Crystal & Symmetry & System & experiment & Functional & Result \\
\hline
rhombohedral antimony triiodide & - & - & a = 7.48 Å (BiI3 type), density 4.94 g/cm³ (trigonal R-3) & PBE+D3(BJ) & lattice constant a 7.393 angstrom; lattice constant c 20.48 angstrom; mass density 5.163 g/cm^3; mean nearest-neighbor separation 3.018 angstrom; shortest I nearest-neighbour distance 3.018 angstrom; distance from iodine to the furthest atom in its first coordination sphere 3.051 angstrom \\
yttrium niobate & P2/c & - & YNbO4 (β-fergusonite, C2/c): density 5.57 g/cm³ (calculated from cell) & GGA-PBE & lattice constant a 5.133 angstrom; unit-cell edge length b 5.487 angstrom; lattice constant c 5.339 angstrom; mass density 5.458 g/cm^3; mean nearest-neighbor separation 1.978 angstrom; interaxial angle β in the conventional cell 95.89 deg \\
hafnium zirconium niobium sulfide Hf₂ZrNbS₈ & P3̄m1 & biaxial ε_∥ = -1%, (0001) plane & - & PBE+D3(BJ) & lattice constant a 3.505 angstrom; lattice constant c 23.00 angstrom; mass density 5.411 g/cm^3; mean nearest-neighbor separation 2.517 angstrom; shortest Zr nearest-neighbour distance 2.532 angstrom; distance from zirconium to the furthest atom in its first coordination sphere 2.532 angstrom \\
tungsten molybdenum oxide W₂MoO₉ & Cmmm & biaxial ε_∥ = -1%, (010) plane & - & GGA-PBE & lattice constant a 7.371 angstrom; unit-cell edge length b 12.91 angstrom; lattice constant c 3.785 angstrom; mass density 5.603 g/cm^3; mean nearest-neighbor separation 1.900 angstrom; shortest W nearest-neighbour distance 1.892 angstrom \\
PdAu₂In₃ intermetallic & R3m & at p = 2 GPa & - & r²SCAN & lattice constant a 4.512 angstrom; lattice constant c 22.13 angstrom; mass density 10.79 g/cm^3; mean nearest-neighbor separation 2.713 angstrom; shortest In nearest-neighbour distance 2.678 angstrom; distance from indium to the furthest atom in its first coordination sphere 3.354 angstrom \\
RbSi₃VO₉ & P6̄c2 & - & - & PBE+U & lattice constant a 6.818 angstrom; lattice constant c 9.690 angstrom \\
CoNiB2 & Amm2 & -3% biaxial strain in the (001) plane & - & GGA-PBEsol & lattice constant a 2.884 angstrom; unit-cell edge length b 2.788 angstrom; lattice constant c 7.404 angstrom; mass density 7.768 g/cm^3; mean nearest-neighbor separation 1.933 angstrom; shortest B nearest-neighbour distance 1.789 angstrom \\
AlB2-type MgB2 & P6/mmm & at 6 GPa & MgB2 (P6/mmm) at ambient pressure: density 2.62 g/cm³ (X-ray density); MgB2 (hexagonal, P6/mmm) at ambient pressure: a = 3.086, c = 3.522 Å & GGA-PBE & lattice constant a 3.045 angstrom; lattice constant c 3.451 angstrom; mass density 2.753 g/cm^3; mean nearest-neighbor separation 1.993 angstrom; shortest Mg nearest-neighbour distance 2.463 angstrom; distance from magnesium to the furthest atom in its first coordination sphere 2.463 angstrom \\
Fe₂CoPt intermetallic & Cmcm & - & - & GGA-PBEsol & lattice constant a 5.697 angstrom; unit-cell edge length b 8.410 angstrom; lattice constant c 4.072 angstrom; mass density 12.45 g/cm^3; mean nearest-neighbor separation 2.430 angstrom; shortest Pt nearest-neighbour distance 2.535 angstrom \\
Cu2CdSnO4 & P-3m1 & -1% uniaxial strain along [1-100] & - & GGA-PBEsol & lattice constant a 3.388 angstrom; lattice constant c 11.52 angstrom; mass density 6.083 g/cm^3; mean nearest-neighbor separation 1.898 angstrom; shortest Sn nearest-neighbour distance 2.205 angstrom; distance from tin to the furthest atom in its first coordination sphere 2.215 angstrom \\
ZrSiC₂ & P6₃mc & - & - & GGA-PBE & lattice constant a 3.314 angstrom; lattice constant c 11.29 angstrom; mass density 4.434 g/cm^3; mean nearest-neighbor separation 1.984 angstrom \\
hafnium zirconium oxide HfZr₃O₈ & Pmm2 & biaxial ε_∥ = +3%, (010) plane & - & GGA-PBE & lattice constant a 3.726 angstrom; unit-cell edge length b 7.065 angstrom; lattice constant c 5.436 angstrom; mass density 6.732 g/cm^3; mean nearest-neighbor separation 2.060 angstrom; shortest O nearest-neighbour distance 2.041 angstrom \\
hafnium silicate & I4̄m2 & biaxial ε_∥ = -0.75%, (001) plane & unstrained HfSiO4 (hafnon, zircon type, I41/amd): density 6.976 g/cm³ (from X-ray cell) & LDA & lattice constant a 3.654 angstrom; lattice constant c 9.811 angstrom; mass density 6.859 g/cm^3; mean nearest-neighbor separation 1.814 angstrom; shortest Si nearest-neighbour distance 1.741 angstrom; distance from silicon to the furthest atom in its first coordination sphere 1.851 angstrom \\
barium strontium tin oxide BaSr₂Sn₃O₉ & P4/mmm & biaxial ε_∥ = -1.6%, (001) plane & - & GGA-PBEsol & lattice constant a 4.019 angstrom; lattice constant c 12.36 angstrom; mass density 6.757 g/cm^3; mean nearest-neighbor separation 2.186 angstrom; shortest Sr nearest-neighbour distance 2.842 angstrom; distance from strontium to the furthest atom in its first coordination sphere 2.861 angstrom \\
Nb₄C₂PS & P6̄m2 & biaxial ε_∥ = +1.2%, (0001) plane & - & GGA-PBE & lattice constant a 3.342 angstrom; lattice constant c 11.51 angstrom; mass density 6.841 g/cm^3; mean nearest-neighbor separation 2.321 angstrom; shortest S nearest-neighbour distance 2.635 angstrom; distance from sulfur to the furthest atom in its first coordination sphere 2.635 angstrom \\
platinum nickel germanide PtNiGe & Pm & biaxial ε_∥ = -1.6%, (010) plane & - & GGA-PBE & lattice constant a 6.393 angstrom; unit-cell edge length b 3.729 angstrom; lattice constant c 7.224 angstrom; mass density 12.59 g/cm^3; mean nearest-neighbor separation 2.387 angstrom; shortest Ge nearest-neighbour distance 2.281 angstrom \\
thorium cobalt germanide ThCo₂Ge₂ & P4/nmm & spin-paired calculation & - & GGA-PBEsol & lattice constant a 4.076 angstrom; lattice constant c 9.601 angstrom; mass density 10.31 g/cm^3; mean nearest-neighbor separation 2.512 angstrom \\
cobalt platinum nickel silicide Co₂Pt₅NiSi₈ & Cm & -1% axial strain in the [100] direction & - & GGA-PBEsol & lattice constant a 11.62 angstrom; unit-cell edge length b 6.959 angstrom; lattice constant c 5.356 angstrom; mass density 10.55 g/cm^3; mean nearest-neighbor separation 2.315 angstrom; shortest Ni nearest-neighbour distance 2.324 angstrom \\
Os₂FeSn intermetallic & Fm3̄m & - & - & GGA-PBEsol & lattice constant a 6.184 angstrom; mass density 15.59 g/cm^3; mean nearest-neighbor separation 2.678 angstrom \\
tungsten molybdenum sulfide WMoS₄ & P6̄m2 & biaxial ε_∥ = -1.5%, (0001) plane & - & PBE+D3(BJ) & lattice constant a 3.103 angstrom; lattice constant c 12.16 angstrom; mass density 6.681 g/cm^3; mean nearest-neighbor separation 2.394 angstrom; shortest Mo nearest-neighbour distance 2.390 angstrom; distance from molybdenum to the furthest atom in its first coordination sphere 2.390 angstrom \\
orthorhombic chromium vanadate & Cmcm & - & a = 5.589, b = 8.252, c = 5.993 Å (on the paper's own axes) & PBE+U & lattice constant a 5.646 angstrom; unit-cell edge length b 8.437 angstrom; lattice constant c 6.192 angstrom \\
scandium aluminum arsenide Sc₂AlAs₃ & P6̄m2 & - & - & GGA-PBEsol & lattice constant a 3.781 angstrom; lattice constant c 9.557 angstrom; mass density 4.794 g/cm^3; mean nearest-neighbor separation 2.693 angstrom \\
magnesium copper oxide MgCu₂O₃ & P4mm & at p = 6 GPa & - & rev-vdW-DF2 & lattice constant a 3.781 angstrom; lattice constant c 8.816 angstrom; mass density 5.255 g/cm^3; mean nearest-neighbor separation 1.935 angstrom; shortest Mg nearest-neighbour distance 2.007 angstrom; distance from magnesium to the furthest atom in its first coordination sphere 2.048 angstrom \\
tungsten molybdenum oxide W₃MoO₁₂ & P4 & +1% axial strain in the [001] direction & - & GGA-PBEsol & lattice constant a 5.230 angstrom; lattice constant c 7.961 angstrom; mass density 6.402 g/cm^3; mean nearest-neighbor separation 1.824 angstrom; shortest O nearest-neighbour distance 1.730 angstrom; distance from oxygen to the furthest atom in its first coordination sphere 1.903 angstrom \\